With r2SCANh, we obtain for defect chalcopyrite Ga₂HgSe₄ an energy of formation of -0.64 eV per atom.
With HSE, we obtain for AgCd2GaS4 (space group Pmn21) a theoretical band gap of 2.22 eV. In the lab, AgCd2GaS4 (Pmn21) shows a band gap of 2.28 eV (single crystal, 297 K, optical absorption edge).
Calculations on chalcopyrite GaLiTe₂ with GGA-PBEsol yield a volume of 29.3 Å³ per atom.
With HSE06+D3, we obtain for LaOs₄Sb₁₂ (space group Im3̄, no. 204) an energy of formation of -0.36 eV per atom.
With MACE-MPA-0 (a learned potential that was trained on PBE), at its own relaxed structure and not DFT's, we obtain for antifluorite Na₂S (space group Fm3̄m, no. 225) an energy of formation of -1.08 eV per atom. In experiments on it, the formation enthalpy is -364.8 kJ/mol (298 K).
Calculations on osbornite (NTi) with r2SCAN+D4 yield a net moment of 0.00 μB per atom.
Calculations on InNaO₆Te₂ (space group Pbca, no. 61) with GGA-PBE yield a lattice constant a of 8.403 Å, a lattice constant b of 13.874 Å and a lattice constant c of 10.816 Å. Measurements on it find a = 8.265, b = 13.568, c = 10.673 Å (298 K, diffraction, on the paper's own axes).
Calculations on CaSiN2 (space group Pbca) (on the r2SCAN structure) with G₀W₀@HSE06 yield a theoretical least direct gap of 5.55 eV. When CaSiN2 (Pbca) is measured, the optical gap is 4.5 eV (at an unstated temperature, by diffuse reflectance).
Calculations on CSTi₂ MAX phase with PBEsol, at 300 K with vibrations, on the crystal relaxed again in that yield a volume of 12.2 Å³ per atom. As measured, it has a volume of 12.49 Å³/atom (diffraction).
With HSEsol, we obtain for InLiS₂ (space group Pna2₁, no. 33) an energy of formation of -1.07 eV per atom.
Calculations on spinel LiTi2O4 (space group Fd-3m) with LAK yield a volume of 10.7 Å³ per atom. In experiments on LiTi2O4 (Fd-3m), the volume is 10.55 Å³/atom (diffraction).
Calculations on β-pyrochlore O₆Os₂Rb with PBE0 yield a volume of 14.3 Å³ per atom. When it is measured, the volume is 14.37 Å³/atom (300 K, diffraction).
Calculations on GeO₃Sr (space group Pm3̄m, no. 221) with r²SCAN yield a bulk modulus of 192 GPa. As measured, it has a bulk modulus of 203 GPa (powder, synchrotron X-ray diffraction at 22-55 GPa).
Calculations on X2 phase O₅SiY₂ (on the r2SCAN+rVV10 structure) with r²SCAN yield an electronic permittivity of 3.32. When it is measured, the electronic permittivity is 3.16 (greatest principal value, infrared generalized ellipsometry).
With MS2, we obtain for Ba2V2Te2O11 (space group P21/m) a lattice constant a of 7.522 Å, a lattice constant b of 7.666 Å, a lattice constant c of 9.612 Å and a cell angle β of 93.83 degrees.
With revTPSS, we obtain for C15 HfZn2 (space group Fd-3m) a net moment of 0.20 μB per atom.
With revPBE+D3, we obtain for rutile F₂Mn (remark: D3 may have made this false) a spin moment of Mn of 4.17 μB. As measured, it has an ordered moment of 5 μB (rutile, for Mn).
With evGW0, we obtain for BaIn₂O₄ (space group P2₁/c, no. 14) (on the r2SCAN structure) a theoretical least direct gap of 3.26 eV. In experiments on it, the band gap is 2.8 eV (monoclinic, powder, diffuse reflectance).
With HSE, we obtain for cubic O₃SrTi an electronic permittivity of 5.07. As measured, it has an electronic permittivity of 5.1 (cubic perovskite, single crystal, ellipsometry).
Calculations on Ge₃Mo₅ (space group P6₃/mcm, no. 193) with r²SCAN yield a net moment of 0.10 μB per atom.
Calculations on NaCl-type SYb with vdW-DF-cx (remark: without LO-TO splitting) yield a top optical phonon of 240 cm⁻¹. Measurements on it find a zone-centre TO phonon of 203 cm⁻¹ (77 K, IR).
With GGA-PBEsol, we obtain for Be₂O₄Si (space group R3̄, no. 148) an elastic constant C33 of 380 GPa, an elastic constant C44 of 83.0 GPa and an elastic constant C66 of 89.2 GPa. When it is measured, the C33 is 391 GPa and the C44 is 91.4 GPa.
With HSEsol, we obtain for BaI₄O₁₂Pd (space group P1, no. 1) a theoretical least direct gap of 4.04 eV. Experimentally, BaI4O12Pd (P1) has a band gap of 1.97 eV (UV-vis diffuse reflectance).
With PBE+D3, we obtain for gamma-CsI₃Pb (space group Pnma, no. 62) an energy of formation of -1.02 eV per atom. As measured, it has a formation enthalpy of -538.9 kJ/mol, or -1.117 eV/atom (solution calorimetry in DMSO).